First-principles data

NbWCO (P3m1, #156) | PET-OMAD-S (machine-learned potential) (remark: without LO-TO splitting) | highest Γ-point phonon frequency 755 cm⁻¹
Ti3Mo5N8 (Pmm2) | PET-MAD-S 1.6 (machine-learned potential) (remark: without LO-TO splitting) | highest Γ-point phonon frequency 579 cm⁻¹
GaAl3N4 (Pm, #6), +2% biaxial strain in the (010) plane, other dimensions held | PBEsol (remark: without LO-TO splitting) | highest Γ-point phonon frequency 693 cm⁻¹
hexagonal rubidium arsenide, +1% biaxial strain in the (0001) plane | MACE-MPA-0 (machine-learned potential) (remark: without LO-TO splitting) | highest Γ-point phonon frequency 93 cm⁻¹
Y2ScInN4 (Cm, #8), +2% biaxial strain in the (001) plane | PBEsol (remark: without LO-TO splitting) | highest Γ-point phonon frequency 585 cm⁻¹
HfGeSi2O8 (I-4m2, #119) | SevenNet-0 (machine-learned potential) (remark: without LO-TO splitting) | highest Γ-point phonon frequency 1026 cm⁻¹
GeSi2 (P3m1, #156), -2.4% biaxial strain in the (11-20) plane, other dimensions held | PBEsol (remark: without LO-TO splitting) | highest Γ-point phonon frequency 513 cm⁻¹
GaAlSb2 (R3m, #160) | PET-MAD-S 1.6+D3(BJ) (machine-learned potential) (remark: without LO-TO splitting) | highest Γ-point phonon frequency 324 cm⁻¹
TaNb3C4 (Pm-3m, #221) | SevenNet-0 (machine-learned potential) (remark: without LO-TO splitting) | highest Γ-point phonon frequency 489 cm⁻¹
MnI2 (manganese iodide), nanosheet | PBE (remark: not the ground state; without LO-TO splitting) | highest Γ-point phonon frequency 198 cm⁻¹
MnCo2Pd (P4mm, #99) | PET-OMat-S (machine-learned potential) (remark: without LO-TO splitting) | highest Γ-point phonon frequency 251 cm⁻¹
α-SnSe (Pnma) | LDA (remark: without LO-TO splitting) | highest Γ-point phonon frequency 183 cm⁻¹
Pt4S5Se3 (Cm, #8) | MACE-MPA-0 (machine-learned potential) (remark: without LO-TO splitting) | highest Γ-point phonon frequency 325 cm⁻¹
HfC (P63mc) | PBE (remark: without LO-TO splitting) | highest Γ-point phonon frequency 654 cm⁻¹
AlSb (aluminum antimonide), -3.6% biaxial strain in the (001) plane | PBE (remark: without LO-TO splitting) | highest Γ-point phonon frequency 322 cm⁻¹; vs observed: unstrained AlSb (F-43m): highest zone-centre phonon 319 cm⁻¹ (infrared reststrahlen reflectivity)
W2MoO9 (Cmmm) | MACE-MPA-0 (machine-learned potential) (remark: without LO-TO splitting) | highest Γ-point phonon frequency 926 cm⁻¹
Ag4In (Ccce, #68) | MACE-MPA-0 (machine-learned potential) (remark: without LO-TO splitting) | highest Γ-point phonon frequency 164 cm⁻¹
WMo3 (Pmma) | EAM (force field) (remark: without LO-TO splitting) | highest Γ-point phonon frequency 279 cm⁻¹
TiNbAl4 (F222, #22) | PET-OMat-S (machine-learned potential) (remark: without LO-TO splitting) | highest Γ-point phonon frequency 334 cm⁻¹
VMo2TaC4 (R3m, #160) | PET-OMAD-S (machine-learned potential) (remark: without LO-TO splitting) | highest Γ-point phonon frequency 704 cm⁻¹
GeSn5N8 (Pm, #6) | SevenNet-0 (machine-learned potential) (remark: without LO-TO splitting) | highest Γ-point phonon frequency 738 cm⁻¹
Mg3ZnS4 (Pm-3m, #221), -1.5% biaxial strain in the (001) plane | PBE (remark: without LO-TO splitting) | highest Γ-point phonon frequency 343 cm⁻¹
SnSi5 (I-4m2, #119), on the lattice of GeSi5 | PBEsol (remark: without LO-TO splitting) | highest Γ-point phonon frequency 522 cm⁻¹
Cu3Au-type MnNi3 | PBEsol (remark: without LO-TO splitting) | highest Γ-point phonon frequency 301 cm⁻¹